[r²SCAN] Lu2Mn3FeB4 in P42/mcm, no. 132: V/N = 11.6 Å3/atom
[r2SCAN+U] MnRuCl6 in R-3: V/N = 22.2 Å3/atom
[HSEsol] NaTaSe2 in P63/mmc, no. 194: V/N = 19.6 Å3/atom
[r2SCAN+U] Cr2TiO5 in P-1, no. 2: V/N = 10.2 Å3/atom
[r2SCAN+rVV10] EuZnBi2 in I4/mmm, no. 139: V/N = 27.4 Å3/atom
[r²SCAN] YFe2S4 in P-1, no. 2: V/N = 21.8 Å3/atom
[r2SCAN+U] BaDyFe4O7 in C2, no. 5: V/N = 13.8 Å3/atom
[r²SCAN] CdMnS2 in P3m1, no. 156: V/N = 23.5 Å3/atom
[r2SCAN+rVV10] half-Heusler ScAuSn in F-43m, no. 216: V/N = 22.2 Å3/atom; vs experimental value: volume = 22.04 Å³/atom (diffraction)
[r²SCAN] Ca3Pt4Ge4 in I-43m, no. 217, NM calculation: V/N = 20.9 Å3/atom
[PBE] BaCr(BO3)(CO3) in R3c, no. 161: V/N = 12.4 Å3/atom
[r²SCAN] K2CuAlC6 in Imma: V/N = 18.4 Å3/atom
[HSE06] double perovskite Cs2CuSbCl6: V/N = 28.9 Å3/atom
[HSE06] CsBiScF7 in Cmcm, no. 63: V/N = 17.4 Å3/atom
[r2SCAN+rVV10] K2TlTaS4 in I-42m, no. 121: V/N = 28.1 Å3/atom
[r2SCAN+rVV10] NiFeO2(OH)2 in P1: V/N = 8.7 Å3/atom
[r²SCAN] LiZrCu2P2 in P-3m1, no. 164, NM calculation: V/N = 15.2 Å3/atom
[PBE] rhodium(III) oxide hydroxide in Pmn21, no. 31: V/N = 8.4 Å3/atom
[r²SCAN] OsAl2 in I4/mmm, no. 139, NM calculation: V/N = 13.8 Å3/atom
[r²SCAN] PrPd3Te4 in Pm-3n, no. 223: V/N = 26.9 Å3/atom
[PBE] W3Tc in Pm-3n, no. 223: V/N = 15.9 Å3/atom
[r²SCAN] thallium(I) metaborate in P-6m2, no. 187: V/N = 15.9 Å3/atom; vs experimental value: TlBO2 (P41): volume = 15.91 Å³/atom (diffraction)
[HSEsol] KMgInAs2 in P3m1, no. 156: V/N = 26.8 Å3/atom
[r²SCAN] O3-NaScO2 in R-3m, no. 166: V/N = 11.6 Å3/atom; vs experimental value: volume = 11.77 Å³/atom (diffraction)
[r²SCAN] HgZnTe2 in I-42d, no. 122: V/N = 31.7 Å3/atom
[r2SCAN+rVV10] Na3WO3F3 in R3, no. 146: V/N = 12.9 Å3/atom
[r2SCAN+rVV10] NaCrTe2 in P-3m1, no. 164: V/N = 25.9 Å3/atom
[r²SCAN] NiTi2S4 in C2/m, no. 12: V/N = 16.3 Å3/atom
[r2SCAN+U] MnPdF6 in R-3, no. 148: V/N = 13.2 Å3/atom
[PBE] Ta4Nb2As3 in Amm2, no. 38: V/N = 18.0 Å3/atom
[r2SCAN+rVV10] LiAg2SI in Fmm2: V/N = 22.7 Å3/atom
[PBE] SrPSe3 in P21/c, no. 14: V/N = 27.9 Å3/atom; vs experimental value: volume = 26.68 Å³/atom (diffraction)